Calculated properties

We ran DFT-r2SCAN on the (10-10) surface of ScAl2 in P63/mmc (9.2 Å film) and found that its mean distance to the nearest neighbour is 2.766 Å, its distance between the film's outermost nuclei is 8.060 Å and its shortest distance between two atoms is 2.507 Å.
When v_Ti× in tetragonal titanium molybdenum nitride (TiMoN) in P4/nmm (simulation box of 24 atoms) is calculated with DFT-PBEsol, the density of states within about 0.4 eV of the Fermi level is 0.538 states/eV per atom.
When trigonal yttrium scandium aluminum nitride (YSc₃Al₂N₆) in P3̄m1 is calculated with DFT-HSE06, the calculated widest gap near the Fermi level is 1.344 eV and the calculated gap between filled and empty levels is 1.344 eV.
When a neutral P-on-Sb antisite in Sr4SbP2 in I-42d (28-atom cell) is calculated with DFT-HSE06, the density of states within about 0.4 eV of the Fermi level is 0.642 states/eV per atom.
We ran DFT-PBEsol on tetragonal Sr-Zn compound Sr₄Zn in I4/mmm and found that its elastic constant C33 is 27.36 GPa, its elastic constant C44 is 12.76 GPa, its Poisson's ratio (Hill average) is 0.224, its longitudinal speed of sound in a polycrystal is 3.095 km/s, its transverse speed of sound in a polycrystal is 1.847 km/s and its elastic Debye temperature is 175.3 K.
When Hf_Sc (site 1 of 3) in rhombohedral scandium manganese sulfide (Sc₃MnS₆) in R3 (1/9 substitution) is calculated with PBEsol+DMFT, the largest lasting moment of a d shell in the paramagnet is 4.438 μB and the largest instantaneous moment of a d shell is 4.488 μB.
When the (101) facet of tetragonal hafnium germanide (Hf₃Ge₂) in P4/mbm (slab thickness = 8.1 Å) is calculated with optB88-vdW (remark: doubtful: it includes the strain energy of another functional's geometry), the surface energy is 2.2 J/m2.
We ran r²SCAN+SOC on the (010) facet of monoclinic Y-Cu-In compound Y₄CuIn in P2₁/m (slab thickness = 13.9 Å) and found that its work function is 2.7 eV.
When Pd substituting for Ni in Ni2SiO4 in Fd-3m (1 in 8) is calculated with DFT-PBEsol, the substitution energy is 2.1 eV.
When α-tin is calculated with DFT-r2SCAN, the lattice constant a is 6.565 Å, the density is 5.572 g/cm³, the mean distance to the nearest neighbour is 2.843 Å and the shortest distance between two atoms other than H is 2.843 Å. Experimentally, it has a = 6.49 Å (grey, 293 K) and a density of 5.76 g/cm³ (α, 293 K).
When v_S× in trigonal sodium sulfite in P3̄ (simulation box of 36 atoms) is calculated with DFT-r2SCAN, the mean outward shift of the defect site's first shell of neighbours is -0.150 Å and the largest shift of a host atom is 0.285 Å.
When the (11-20) surface of FeCoNi2 in P-3m1 (3.7 Å film) is calculated with optB88-vdW (remark: doubtful: it includes the strain energy of another functional's geometry), the surface energy is 2.7 J/m2.
We ran DFT-HSE06 on Cu_Pt in monoclinic Sr₂CaPt₆PdB₂ in C2/m (1/18 substitution) (remark: doubtful: it includes the strain energy of another functional's geometry) and found that its substitution energy is 1.3 eV.
When the (100) facet of orthorhombic ordered Mg₀.₅Hg₀.₅Te in Pmn2₁ (slab thickness = 11.5 Å) is calculated with DFT (LDA), the electron affinity is 4.3 eV.
We ran DFT-PBEsol on the (112̄0) facet of rhombohedral palladium nickel germanide (Pd₂NiGe₄) in R3̄m (slab thickness = 5.8 Å) (remark: doubtful) and found that its density of states within about 0.2 eV of the Fermi level is 0.461 states/eV per atom.
We ran CHGNet 0.3.0 (machine-learned potential) on the (110) facet of cubic cesium potassium nickel fluoride (Cs₂KNiF₆) in Fm3̄m (slab thickness = 6.3 Å) and found that its surface energy is 0.3 J/m2.
We ran DFT-HSE06 on Pb substituting for P (site 2 of 2) in CdP2 in Pna21 (1 in 16) and found that its calculated widest gap near the Fermi level is 0.929 eV and its calculated gap between filled and empty levels is 0.000 eV. In experiments on undoped CdP2 (phase not stated), the band gap is 2.02 eV.
When Pt substituting for Au (next to 6 Bi and 2 Cu) in Au2Cu4Sn3Bi3 in P3m1 (1 in 6) is calculated with HSE12, the density of states within about 0.4 eV of the Fermi level is 0.356 states/eV per atom.
When the (112̄0) facet of trigonal scandium oxide (Sc₂O) in P3̄m1 (slab thickness = 4.8 Å) is calculated with DFT (LDA), the work function is 2.5 eV.
We ran DFT-r2SCAN on monoclinic Sr-Cu-Zn compound SrCuZn₃ in C2/c and found that its lattice constant a is 6.237 Å, its lattice constant b is 10.05 Å and its lattice constant c is 6.192 Å.
We ran DFT-PBEsol on CoNi2Sn4 in C2/m and found that its lowest optical phonon at the zone centre (negative if imaginary) is 95.00 cm⁻¹.
When Ag substituting for Mg in SrMg2AuGa in I4mm (1 in 10) is calculated with vdW-DF-C09, the density of states within about 0.4 eV of the Fermi level is 0.552 states/eV per atom.
We ran DFT-r2SCAN on Re_Nb in tetragonal Nb-Rh compound NbRh in P4/mmm (1/16 substitution) and found that its lattice constant a is 2.846 Å, its lattice constant c is 3.843 Å, its mean distance from the doped site to its 12 nearest neighbours is 2.735 Å and its change in volume per atom is -0.417 %.
When Ge_C in monoclinic AgNCO in P2₁/m (1/8 substitution) is calculated with HSE06+D3 (remark: doubtful: the cell isn't fully relaxed), the calculated widest gap near the Fermi level is 3.432 eV and the calculated gap between filled and empty levels is 3.432 eV.
We ran r²SCAN+SOC on Al_In in triclinic CuInBrI₃ in P1 (1/5 substitution) (remark: doubtful: it includes the strain energy of another functional's geometry) and found that its substitution energy is -0.7 eV.
When Ga substituting for Zn in ZnTe in P6422 (1 in 12) is calculated with DFT-HSE06, the calculated widest gap near the Fermi level is 0.649 eV and the calculated gap between filled and empty levels is 0.000 eV. Experimentally, undoped ZnTe (F-43m) has a band gap of 2.39 eV (2 K).
When a (10-10) film of Y-Ni-In compound Y₃NiIn₅ (~13 Å thick, indexed on the ordered crystal's axes, outermost In replaced by Cd) is calculated with HISS, the calculated band gap is 0.0 eV.
When HfAuN in Pmmn is calculated with r²SCAN+SOC, the density of states within about 0.2 eV of the Fermi level is 0.136 states/eV per atom.
We ran SCAN+rVV10 on W_Mo (next to 3 C and 3 N) in trigonal Mo₃RuC₂N₂ in P3̄m1 (1/12 substitution) and found that its density of states within about 0.4 eV of the Fermi level is 0.524 states/eV per atom.
When the (010) facet of orthorhombic strontium magnesium hydride (SrMgH₄) in Cmc2₁ (slab thickness = 19.9 Å) is calculated with DFT (LDA) (remark: doubtful: it includes the strain energy of another functional's geometry), the surface energy is 0.4 J/m2.
When v_C× in orthorhombic Si₃C in Cmcm (simulation box of 32 atoms) is calculated with DFT-r2SCAN, the density of states within about 0.4 eV of the Fermi level is 0.124 states/eV per atom.
When the (001) surface of TiAl in I41/amd (8.7 Å film) is calculated with DFT-r2SCAN, the surface energy is 1.8 J/m2.